First-principles data

1. NbTiSr<sub>2</sub>O<sub>6</sub> (space group #123), +0.5% equibiaxial strain in (001): PBEsol a 3.983 Å, lattice parameter c 7.897 Å, mass density 5.461 g/cc, mean NN distance 2.128 Å, shortest O–neighbor distance in the first coordination shell 1.961 Å, maximum first-shell O–neighbour separation r<sub>max</sub> 1.991 Å
2. BiLa<sub>2</sub>MgO<sub>6</sub> (space group #148): PBEsol formation energy per atom -2.59 eV atom⁻¹
3. ZrSSe (space group #156): PBE+D3(BJ) bulk modulus B 39 GPa
4. YNbO4 (space group P-4m2): rVV10 (remark: doubtful) average electron effective mass 0.63 m_0
5. beta-GaSe (space group #194), +2.4% equibiaxial strain in (0001): HSE06 theoretical band gap 1.13 eV [observed: unstrained GaSe (P63/mmc): band gap 1.94 eV (photoconductivity onset)]
6. ZrSn<sub>2</sub>SiGe<sub>4</sub> (space group #6): LDA formation energy per atom 0.21 eV atom⁻¹
7. V<sub>2</sub>TiAs (space group #140): PBE average volume per atom 14.7 A^3/atom
8. Co<sub>4</sub>La<sub>3</sub>SrP<sub>4</sub> (space group #99): PBE average volume per atom 21.3 A^3/atom
9. WReTe<sub>3</sub>S, isolated sheet: WC E<sub>vac</sub> − E<sub>F</sub> 4.57 eV
10. SnGeSi<sub>2</sub>O<sub>8</sub> (space group #5), +1.5% equibiaxial strain in (001): HSE06@PBE theoretical smallest direct gap 5.154 eV
11. In2AlP2Sb (space group I4mm): PET-OMat-S (machine-learned potential) (remark: without LO-TO splitting) highest phonon wavenumber at q = 0 (without LO–TO splitting) 297 cm⁻¹
12. AlGa<sub>5</sub>As<sub>6</sub> (space group #8), +0.75% equibiaxial strain in (001): PBE a 7.110 Å, b-axis lattice constant 12.31 Å, lattice parameter c 7.041 Å, mass density 4.721 g/cc, mean NN distance 2.495 Å, shortest Al–neighbor distance in the first coordination shell 2.484 Å
13. ordered Cd<sub>0.5</sub>Zn<sub>0.5</sub>S (space group #156), -0.75% [1-100] uniaxial strain: PBE average volume per atom 23.0 A^3/atom
14. LiSb<sub>2</sub> (space group #205): PBE lowest optical phonon frequency at Γ (imaginary shown as negative) -68.58 cm⁻¹
15. AlLaO<sub>3</sub> (space group #194): MACE-MPA-0 (machine-learned potential) energy relative to the Pm-3m phase 227.9 meV/atom
16. Ir<sub>2</sub>PtTiSi<sub>4</sub> (space group #6), -3% [001] uniaxial strain: PBEsol a 5.442 Å, b-axis lattice constant 3.637 Å, lattice parameter c 5.928 Å, mass density 10.47 g/cc, mean NN distance 2.420 Å, shortest Ir–neighbor distance in the first coordination shell 2.358 Å
17. InAl2Sb3 (space group P3m1): PBEsol theoretical band gap 0.66 eV
18. NbS (space group #187): r2SCAN density of electronic states g(E) within roughly 0.2 eV on either side of the Fermi level 0.599 states/eV per atom, average electron speed at the Fermi level 5.776 10⁵ m/s
19. ZnGeN2 (space group R3m), +1.6% biaxial strain in the (0001) plane: PBEsol average volume per atom 11.8 A^3/atom [observed: unstrained ZnGeN2 (Pna21): volume 11.40 Å³/atom (diffraction)]
20. Sn<sub>2</sub>CuCo (space group #187), ε = -3% along [11-20], all other strain components zero: LDA density of electronic states g(E) within roughly 0.2 eV on either side of the Fermi level 0.690 states/eV per atom, ΔE vs. the undeformed cell 8.174 meV/atom, uniaxial stress (tension positive) -5.268 GPa
21. VN (space group #194): PBE density of electronic states g(E) within roughly 0.2 eV on either side of the Fermi level 0.387 states/eV per atom, average electron speed at the Fermi level 2.725 10⁵ m/s
22. BiLa (space group #225): PBEsol (remark: without LO-TO splitting) highest phonon wavenumber at q = 0 (without LO–TO splitting) 109 cm⁻¹
23. ordered W<sub>0.25</sub>Mo<sub>0.75</sub>S<sub>2</sub> (space group #25), +1.2% equibiaxial strain in (010): PBE+D3(BJ) a 3.187 Å, b-axis lattice constant 12.04 Å, lattice parameter c 5.520 Å, mass density 5.709 g/cc, mean NN distance 2.408 Å, shortest W–neighbor distance in the first coordination shell 2.406 Å
24. Al<sub>3</sub>GaSb<sub>2</sub>As<sub>2</sub> (space group #6), -1% [010] uniaxial strain: r2SCAN theoretical band gap 0.69 eV
25. Cd<sub>3</sub>Pb<sub>3</sub>S<sub>2</sub>Se<sub>4</sub> (space group #99): r2SCAN formation energy per atom -0.63 eV atom⁻¹
26. Mg<sub>4</sub>SSe<sub>2</sub>Te (space group #25): PBEsol formation energy per atom -1.14 eV atom⁻¹
27. CdZrO3 (space group R3c): HSE06@PBE theoretical band gap 4.17 eV
28. GaInO<sub>3</sub> (space group #8), -1.5% [010] uniaxial strain: PBE+D3 ΔE vs. the undeformed cell 1.847 meV/atom, uniaxial stress (tension positive) -3.181 GPa
29. cubic ZrSrO<sub>3</sub>: PW91 theoretical band gap 3.33 eV
30. Ga<sub>4</sub>Cu<sub>4</sub>NiAu (space group #99): PBEsol mass density 9.694 g/cc, mean NN distance 2.523 Å, a 3.163 Å, lattice parameter c 13.51 Å, avg. NN distance at the Au site (14 neighbors) 2.896 Å
31. ordered HgS<sub>0.5</sub>Te<sub>0.5</sub> (space group #156), -1% equibiaxial strain in (0001): PBEsol average volume per atom 29.6 A^3/atom
32. WMoO6 (space group P4mm): PBE (remark: doubtful) shortest O–neighbor distance in the first coordination shell 1.714 Å